{"formula": "Mn₆Ge₂P", "sg": "P6̄2m, hexagonal", "case": "no spin", "xc": "DFT (r2SCAN)", "atomic volume [Å³/atom]": 11}
{"formula": "hafnium zirconium tin selenide (Hf₂ZrSnSe₈)", "sg": "C2/m, monoclinic", "xc": "rev-vdW-DF2", "atomic volume [Å³/atom]": 26}
{"formula": "Al₄GaN₂P₃", "sg": "I4̄m2, tetragonal", "xc": "vdW-DF-cx", "atomic volume [Å³/atom]": 16}
{"formula": "BaMgAg₂Al intermetallic", "sg": "I4̄m2, tetragonal", "case": "+0.5% uniaxial strain along [110]", "xc": "MACE-MPA-0 (machine-learned potential)", "atomic volume [Å³/atom]": 26}
{"formula": "rhombohedral silver bismuth diselenide", "xc": "DFT (r2SCAN)", "atomic volume [Å³/atom]": 25, "experimental value": "volume = 24.77 Å³/atom (diffraction)"}
{"formula": "In₄P₃Bi", "sg": "I4̄2m, tetragonal", "xc": "GFN1-xTB (tight binding)", "atomic volume [Å³/atom]": 30}
{"formula": "NaIrS2", "sg": "P-3m1", "xc": "DFT (r2SCAN)", "atomic volume [Å³/atom]": 18}
{"formula": "iron indium tin oxide (FeIn₂SnO₆)", "sg": "R3̄, rhombohedral", "case": "spins ferromagnetic", "xc": "DFT (r2SCAN)", "atomic volume [Å³/atom]": 12}
{"formula": "BS (boron monosulfide)", "sg": "P3̄m1, trigonal", "xc": "r2SCAN+D3(BJ)", "atomic volume [Å³/atom]": 14}
{"formula": "YAl intermetallic", "sg": "Cmcm, orthorhombic", "xc": "DFT (PBEsol)", "atomic volume [Å³/atom]": 24}
{"formula": "yttrium germanide (YGe₂)", "sg": "I4₁/amd, tetragonal", "xc": "DFT (r2SCAN)", "atomic volume [Å³/atom]": 22}
{"formula": "ordered Zn₁.₅Cd₀.₅GaNO₂", "sg": "P1, triclinic", "case": "-0.75% uniaxial strain along [100]", "xc": "PET-MAD-S 1.6 (machine-learned potential)", "atomic volume [Å³/atom]": 12}
{"formula": "Ni₅In₂ intermetallic", "sg": "Cccm, orthorhombic", "xc": "hybrid DFT (HSE06)", "atomic volume [Å³/atom]": 13}
{"formula": "ordered Hg₀.₂Mg₀.₈Se₀.₂Te₀.₈", "sg": "Cm, monoclinic", "case": "at 4.5 GPa", "xc": "DFT (PBEsol)", "atomic volume [Å³/atom]": 29}
{"formula": "Y3InN2", "sg": "P63/mmc", "case": "at 12 GPa", "xc": "TM", "atomic volume [Å³/atom]": 17}
{"formula": "CuSe (copper monoselenide)", "sg": "I4/m, tetragonal", "xc": "DFT (PBEsol)", "atomic volume [Å³/atom]": 20, "experimental value": "CuSe (P63/mmc): volume = 19.31 Å³/atom (diffraction)"}